[DFT-LDA] manganese(II) sulfide (R-3m): volume = 15.3 Å³/atom; vs lab value: MnS (F-43m): volume 21.95 Å³/atom (diffraction)
[rigid-ion Morse (force field)] zinc-blende ZnO, +3% equibiaxial strain in (111), other strain components zero: lowest optical phonon at the zone centre (negative if imaginary) = 397.6 cm⁻¹
[GGA-PBEsol] CSi2 (Imma): lattice constant a = 2.582 Å, lattice constant b = 11.64 Å, lattice constant c = 4.835 Å, density = 3.116 g/cm³, mean distance to the nearest neighbour = 1.817 Å
[GFN1-xTB (tight binding)] GaAl₃PSbAs₂ (Amm2), ε_biax = +1.2% in the (001) plane: energy relative to the unstrained cell = 1.487 meV/atom, mean in-plane stress, positive in tension = 0.840 GPa
[HSE06@PBE] Ga8Se5S3 (P3m1), -4.5% biaxial strain in the (0001) plane: calculated smallest direct gap = 2.854 eV
[LAK] ZnSiN2 (P3m1): hole mass (harmonic mean over directions) = 0.813 m_e
[GGA-PBE] copper monoselenide (P4₂/mmc): density = 5.481 g/cm³, mean distance to the nearest neighbour = 2.431 Å, lattice constant a = 3.698 Å, lattice constant c = 6.316 Å, mean distance from the Se site to its 4 nearest neighbours = 2.431 Å; vs lab value: CuSe (P63/mmc): density 6 g/cm³
[r²SCAN] antifluorite sodium sulphide (Fm-3m) (remark: doubtful: it includes the strain energy of another functional's geometry): formation energy = -1.29 eV/atom; vs lab value: formation enthalpy -364.8 kJ/mol (298 K)
[GGA-PBEsol] IrCu₂Al (R3m), at p = 2.5 GPa: volume = 12.5 Å³/atom
[PET-OMAD-S (machine-learned potential)] SrZrB₄C₄ (P4/m): formation energy = -0.29 eV/atom
[MACE-MPA-0 (machine-learned potential)] L12 TiCo₃: volume = 11.7 Å³/atom; vs lab value: volume 11.38 Å³/atom (diffraction)
[DFT-LDA] spinel tin(IV) nitride: calculated smallest direct gap = 0.970 eV; vs lab value: band gap 1.55 eV (γ, spinel)
[GGA-PBEsol] Ir₂Ni₆GeSi₇ (Pm), ε_biax = +0.5% in the (001) plane: density of states within about 0.4 eV of the Fermi level = 0.269 states/eV per atom, energy relative to the unstrained cell = 0.567 meV/atom, mean in-plane stress, positive in tension = 1.442 GPa
[GGA-PBEsol] CaCu₂O₄ (I4₁/a): volume = 10.9 Å³/atom
[r²SCAN] ScPb₂TaO₆ (Pmm2): density = 8.850 g/cm³, mean distance to the nearest neighbour = 2.050 Å, lattice constant a = 4.024 Å, lattice constant b = 8.140 Å, lattice constant c = 4.218 Å, mean distance from the Ta site to its 5 nearest neighbours = 1.968 Å
[GGA-PBEsol] In₆CS (P-6m2): density of states within about 0.2 eV of the Fermi level = 0.572 states/eV per atom
[GGA-PBEsol] TaMo₂ (P-3m1): volume = 16.0 Å³/atom
[GGA-PBEsol] CdHgV₂O₇ (C2): formation energy = -1.93 eV/atom
[PET-MAD-S 1.6 (machine-learned potential)] YInGa₂N₄ (P2/m): formation energy = -0.52 eV/atom
[PET-MAD-S 1.6 (machine-learned potential)] TeSe (I4/mmm): energy relative to the P4/mmm order = -25.17 meV/atom
[WC] Si₃GeSn₂ (Imm2): density of states within about 0.2 eV of the Fermi level = 0.082 states/eV per atom
[GGA-PBEsol] LaIrGe (I4₁md): volume = 22.1 Å³/atom
[DFT-LDA] Ir₂Co₃Ni (C2/m), +2.4% [001] uniaxial strain: density of states within about 0.2 eV of the Fermi level = 1.427 states/eV per atom, spin polarisation near the Fermi level = -10.11 %, largest spin moment on one atom = 1.454 μB
[HSE06@PBE] KAgCl2 (P-3m1), on the lattice of RbAgCl2: calculated smallest direct gap = 4.112 eV
[GGA-PBEsol] CoFeB (Ima2), -1.6% biaxial strain in the (001) plane (remark: doubtful): energy relative to the unstrained cell = 6.527 meV/atom
[GGA-PBEsol] CdZnNb2O7 (C2): formation energy = -2.20 eV/atom
[HSE06@PBE] Mg₂AsI (R3m), +3% uniaxial deformation along [11-20], cell otherwise fixed: calculated smallest direct gap = 1.376 eV
[GGA-PBE] CdZnSe2 (P-4m2): calculated smallest direct gap = 0.690 eV; vs lab value: CdZnSe2 (alloy, F-43m): band gap 2.1 eV (experimental value quoted from Adachi's 2009 compilation)
[MACE-MPA-0 (machine-learned potential)] MoReS4, sheet, +0.8% biaxial strain in its plane: energy relative to the unstrained cell = 2.424 meV/atom, mean in-plane stress, positive in tension = 1.580 N/m
[GFN1-xTB (tight binding)] GeSi4C4Sn (P3m1), -1% biaxial strain in the (10-10) plane: volume = 13.4 Å³/atom
[GGA-PBE] 4H-ZnS (P63mc), -1.5% biaxial strain in the (0001) plane: volume = 19.7 Å³/atom; vs lab value: unstrained ZnS (4-layer polytype, P63mc): volume 19.81 Å³/atom (diffraction)
[PET-MAD-S 1.6+D3(BJ) (machine-learned potential)] InSbSTe₂ (R3m): volume = 28.8 Å³/atom